First-principles data

PtPd2NiSi4 (#6), (001)-plane biaxial strain: +3% | GGA-PBEsol | lattice constant a 5.606 Å | lattice constant b 3.569 Å | lattice constant c 5.753 Å | density 8.352 g/cm³ | mean distance to the nearest neighbour 2.379 Å | shortest distance from Ni to its first shell of neighbours 2.346 Å
HgNI (#14), at 4 GPa | GLLB-SC | mean electron mass 0.25 electron masses
Au2PTe3I2 (Pm), +2% biaxial strain in the (001) plane | GGA-PBE | volume 31.1 Å³ per atom
Ga5AlP6 (#8), uniaxial strain ∥ [010]: -3%, transverse dimensions constant | GGA-PBE | mean distance to the nearest neighbour 2.350 Å | shortest distance from P to its first shell of neighbours 2.348 Å | longest distance from P to its first shell of neighbours 2.372 Å
Al3GaO6 (Cm), -1.5% biaxial strain in the (010) plane | GGA-PBEsol (remark: without LO-TO splitting) | top optical phonon 825 cm⁻¹
ordered In0.5Al0.5N (#33) | optB86b-vdW | theoretical smallest direct gap 1.528 eV [expt.: In0.5Al0.5N (alloy, wurtzite, P63mc): optical gap = 2.56 eV (film, sputtered on sapphire, degenerate n-type 10^20-10^21 cm-3, Burstein-Moss shifted)]
PdPt5Ge3 (#38), at 4 GPa | GGA-PBE | volume 15.5 Å³ per atom
GeSi2O6 (#5), uniaxial strain ∥ [001]: +2%, transverse dimensions constant | rigid-ion Morse (force field) | lowest optical phonon at the zone centre (negative if imaginary) 134.9 cm⁻¹
ordered AlAs0.75P0.25 (#215) | PET-OMat-S+D3(BJ) (machine-learned potential) | energy of formation -0.45 eV per atom
In2Ga3AlSb6 (#156) | PET-MAD-S 1.6 (machine-learned potential) | lowest optical phonon at the zone centre (negative if imaginary) 25.07 cm⁻¹
tetragonal BaO2 (#139) | GGA-PBE (remark: without LO-TO splitting) | top optical phonon 881 cm⁻¹ [expt.: highest zone-centre phonon = 843 cm⁻¹ (powder, Raman)]
Mn4Bi3As (P-6m2) | vdW-DF-cx | density of states at the Fermi level 0.487 states/eV per atom | spin polarisation near the Fermi level 3.18 % | largest spin moment on one atom 3.472 μB
Sc5InN6 (C2/m) | GGA-PBEsol | theoretical band gap 0.43 eV
LiBiTe2 (#166) | r²SCAN (remark: without LO-TO splitting) | top optical phonon 187 cm⁻¹
NbAs2 (#139), keeping the WAs2 lattice | PBE+D3(BJ) | mean distance to the nearest neighbour 2.695 Å | mean distance from the Nb site to its 8 nearest neighbours 2.695 Å
GaBN2 (P3m1) | rev-vdW-DF2 (remark: doubtful) | hole mass (harmonic mean over directions) 0.527 m_e
hexagonal diamond (C) | GFN1-xTB (tight binding) | longitudinal speed of sound in a polycrystal 18.43 km/s | transverse speed of sound in a polycrystal 11.98 km/s | elastic Debye temperature 2206 K [expt.: C (diamond, Fd-3m): longitudinal speed of sound = 18299 m/s, transverse speed of sound = 12300 m/s, Debye temperature = 1860 K (approximate value)]
rhombohedral Sb (#166) | PBE+D3 (remark: doubtful) | density of states within about 0.2 eV of the Fermi level 0.060 states/eV per atom | energy relative to the Pm-3m structure -63.59 meV/atom
ordered Hf0.5Zr0.5Se2 (#119) | GGA-PBE | volume 27.2 Å³ per atom
SnHf2MoS8 (#156) | LDA | density of states within about 0.4 eV of the Fermi level 0.224 states/eV per atom
ordered PbGeSe1.5Te1.5 (#8), (001)-plane biaxial strain: +1.5% | rVV10 | longest distance from Te to its first shell of neighbours 3.714 Å | strain normal to the (001) plane -2.250 %
ordered Cd0.25Zn0.75O (#160) | optB88-vdW (remark: doubtful: the gap is so narrow that the bands may be inverted) | mean electron mass 0.08 electron masses
ordered Ba0.5Sr0.5HfO3 (#160) | r²SCAN (remark: doubtful) | hole mass (harmonic mean over directions) 1.294 m_e
HfSiN2O (#4), keeping the GeSiN2O lattice | r2SCAN0 | theoretical smallest direct gap 5.795 eV
Ag2PbO2 (#15) | vdW-DF-cx (remark: doubtful: it relaxed to a cell whose proportions differ from the given one's by over 8%) | volume 16.9 Å³ per atom [expt.: volume = 17.34 Å³/atom (diffraction)]
Mo2Co (#225), at 6 GPa | LDA | volume 14.6 Å³ per atom
In2AlP2As (P3m1) | PBEsol+D3(BJ) | hole mass (harmonic mean over directions) 0.164 m_e
CaF2 (#225), (001)-plane biaxial strain: +1.2% | GGA-PBE | mean electronic relative permittivity 2.286 [expt.: unstrained CaF2 (Fm-3m): electronic permittivity = 2.056 (at visible frequencies)]
face-centered cubic Sn | MACE-MPA-0 (machine-learned potential) | energy relative to the P63/mmc structure 64.69 meV/atom
GaBiO4 (#152) | SevenNet-l3i5+D3(BJ) (machine-learned potential) | volume 15.1 Å³ per atom
ordered Zr0.5Ti1.5Te2P, nanosheet, isotropic in-plane strain of +4.5% | PW91 | density of states within about 0.2 eV of the Fermi level 0.385 states/eV per atom
ZrSnS4, nanosheet | optB88-vdW | electron affinity 6.61 eV